Computed values

Formula	Symmetry	System	Method	Remark	Result	lab value
15R-carborundum	R3m	+0.8% (11-20) biaxial strain	r2SCAN+D3(BJ)	-	calculated lowest direct bandgap 3.634 eV	unstrained SiC (cubic, F-43m): smallest direct gap = 6.0 eV (300 K)
cubic YAuAgMg	F-43m	-	PBEsol	-	Debye temperature from elastic constants 192.4 K	-
VRhSn	F-43m	-	HSE06	-	calculated lowest direct bandgap 1.696 eV	-
tetragonal niobium monoarsenide (NbAs)	P4/nmm	same cell size and shape as HfAs	HISS	-	electronic density of states near the Fermi level (within about 0.2 eV) 0.566 states/eV per atom; ⟨vF⟩ 5.425 10⁵ m/s	-
hexagonal Al5C3N	P6_3mc	-1% (0001) biaxial strain	PET-MAD-S 1.6+D3(BJ) (machine-learned potential)	-	volume per atom 11 Å³/atom	unstrained Al5C3N (P63mc): volume = 11.22 Å³/atom (diffraction)
orthorhombic Sc2ZrN3	Immm	-	HSE06	-	electronic density of states near the Fermi level (within about 0.2 eV) 0.162 states/eV per atom; shear modulus (VRH average) 182.3 GPa; E_Hill 435.2 GPa; Poisson's ratio (Voigt–Reuss–Hill average) 0.194; vL (polycrystal) 9.435 km s⁻¹; vt (polycrystal) 5.816 km s⁻¹	-
Sr2MgB2O6	C2/m	-	HSE06+BSE	-	lowest direct exciton binding energy 0.885 eV; refractive index at λ = 589 nm from the Bethe–Salpeter equation 1.845	-
HfZrN2O	I4mm	-	MS0	-	enthalpy of formation -2.3 eV atom⁻¹	-
rhombohedral Zn5S2Te3	R3m	-	PBEsol	-	enthalpy of formation -0.5 eV atom⁻¹	-
tetragonal ZrTaSi	P4/nmm	-	PBEsol	-	enthalpy of formation -0.8 eV atom⁻¹	-
rhombohedral ScCa2BiO6	R3	sheared by +2.25% between the [0001] and [11-20] axes	PBEsol	without LO-TO splitting	maximum zone-center phonon frequency (no LO-TO splitting) 654 1/cm	-
cubic Ba6HfO8	Fm-3m	-	HSE06	-	enthalpy of formation -2.8 eV atom⁻¹	-
cubic Sr3CaO4	Pm-3m	uniaxially strained by -0.5% along [001]	RS-DDH	-	calculated E_gap 5.6 eV	-
tetragonal Sr2CdO3	I4/mmm	-	EV93	-	direction-averaged optical dielectric constant 4.369; mean long-wavelength refractive index 2.090	-
Rb2CuBr3Cl	Amm2	on the lattice of Rb2AgBr3Cl	PBEsol	-	total magnetic moment per atom 0.1 μ_B/atom	-
orthorhombic AlB2PAs2	Imm2	uniaxially strained by +1.2% along [010]	PBEsol	-	volume per atom 16 Å³/atom	-
trigonal Sn2Ge5Si	P3m1	uniaxially strained by +1.5% along [0001]	PET-OMat-S (machine-learned potential)	-	volume per atom 27 Å³/atom	-
tetragonal Pb4CGe3	P-4m2	-1.5% (001) biaxial strain	MACE-MPA-0 (machine-learned potential)	-	lowest ω_opt(Γ) (< 0 if imaginary) 32.64 1/cm	-
trigonal Ga5AlPAs5	P3m1	-	PBEsol	-	incompressibility 72 GPa	-
Mg2NiCu3	R-3m	-	PET-OMat-S (machine-learned potential)	-	lowest ω_opt(Γ) (< 0 if imaginary) 98.42 1/cm	-
monoclinic ZrTi3Si4	Cm	uniaxially strained by +2% along [100]	PBEsol	without LO-TO splitting	maximum zone-center phonon frequency (no LO-TO splitting) 469 1/cm	-
orthorhombic Ba2GaSi3	Pmm2	-	mBEEF	-	volume per atom 26 Å³/atom	-
cubic TiNi2Pb	Fm-3m	-	r²SCAN	-	electronic density of states near the Fermi level (within about 0.2 eV) 0.603 states/eV per atom; ⟨vF⟩ 3.475 10⁵ m/s	-
monoclinic discandium trisulfide (Sc2S3)	C2/m	uniaxially strained by -0.75% along [010]	r²SCAN	-	longest Sc–X distance (X = first-shell neighbor) 2.726 Å; strain averaged over the two transverse directions 0.181 %	-
tetragonal Hf4AgCu	P4/mmm	-	HSE06	-	enthalpy of formation -0.1 eV atom⁻¹	-
WC-type NbN	P-6m2	+4.5% shear strain between [11-20] and [1-100]	PBEsol	without LO-TO splitting	maximum zone-center phonon frequency (no LO-TO splitting) 546 1/cm	-
half-Heusler TiIrSb	F-43m	at 2 GPa	PBEsol	without LO-TO splitting	maximum zone-center phonon frequency (no LO-TO splitting) 233 1/cm	-
Hf4RhZn	P4/mmm	-	r2SCAN+rVV10	-	electronic density of states near the Fermi level (within about 0.4 eV) 0.588 states/eV per atom	-
monoclinic Fr2Tl2I3Br	Pm	-	r²SCAN	-	direction-averaged optical dielectric constant 3.525; mean long-wavelength refractive index 1.878	-
hexagonal HgSnS2	P6_3mc	-	r2SCAN+rVV10	-	harmonic mean of the directional hole effective masses 0.954 m₀	-
triclinic Cs3LuBrCl5	P1	-	PBEsol	-	volume per atom 37 Å³/atom	-
geversite (platinum diantimonide)	-	-	HISS	doubtful	calculated E_gap 0.3 eV	band gap = 0.11 eV (single crystal, thermal gap, resistivity)